Computed values

| compound | symmetry | system | method | remark | result | expt. |
|---|---|---|---|---|---|---|
| CrTiCN | Pm | - | MACE-MPA-0 (machine-learned potential) | - | energy of formation -0.8 eV per atom | - |
| Re2S3Se | - | sheet | PBEsol | - | energy of formation -0.4 eV per atom | - |
| WCo | R-3m | - | SevenNet-l3i5 (machine-learned potential) | - | energy of formation 0.1 eV per atom | - |
| TaGeSi | I4mm | ε_biax = -0.75% in the (001) plane | PBE | - | lattice constant a 3.318 Å; lattice constant c 8.409 Å; density 10.10 g/cm³; mean distance to the nearest neighbour 2.720 Å; shortest distance from Ta to its first shell of neighbours 2.710 Å; longest distance from Ta to its first shell of neighbours 2.848 Å | - |
| TiNbMo4 | P2/m | - | PET-OMAD-S (machine-learned potential) | - | bulk modulus 213 GPa | - |
| berndtite (tin disulfide) | P-3m1 | ε_biax = +0.8% in the (0001) plane | PBE+D3(BJ) | without LO-TO splitting | top optical phonon 329 cm⁻¹ | unstrained SnS2 (P-3m1): highest zone-centre phonon = 339 cm⁻¹ (single crystal, room-temperature far-infrared reflectivity) |
| MnCo2 | P-3m1 | external pressure of 5 GPa | MEAM (force field) | without LO-TO splitting | top optical phonon 251 cm⁻¹ | - |
| TiSiO4 | I41md | at 4.5 GPa | rigid-ion Morse (force field) | - | volume 9 Å³ per atom | - |
| Hf2ZrTi2N5 | R-3m | +1.5% strain applied along the [0001] axis | MACE-MPA-0 (machine-learned potential) | - | energy relative to the unstrained cell 2.316 meV/atom; uniaxial stress, positive in tension 4.522 GPa | - |
| Ni2MgGe | Fm-3m | - | PBE | - | energy of formation -0.2 eV per atom | - |
| Sn3S5Se | P3m1 | - | r2SCAN+D3(BJ) | - | hole mass (harmonic mean over directions) 0.563 m_e | - |
| MoSn2 | P6222 | - | r2SCAN | - | computed band gap 0.3 eV | - |
| GeV3C3Sn | Pmm2 | external pressure of 2 GPa | PBEsol | - | lattice constant a 3.299 Å; lattice constant b 6.718 Å; lattice constant c 5.081 Å; density 5.606 g/cm³; mean distance to the nearest neighbour 2.010 Å; shortest distance from C to its first shell of neighbours 1.909 Å | - |
| ZrTaW4N6 | P3m1 | ε_biax = +1% in the (0001) plane | PBEsol | - | strain normal to the (0001) plane -0.874 % | - |
| PbCdCl4 | P2/m | - | PBE | - | mean electron mass 0.72 electron masses | - |
| Pb5Hf4ZrO15 | Cmm2 | - | PBE | - | lattice constant a 5.884 Å; lattice constant b 29.42 Å; lattice constant c 4.247 Å; density 9.404 g/cm³; mean distance to the nearest neighbour 2.154 Å; shortest distance from Zr to its first shell of neighbours 1.983 Å | - |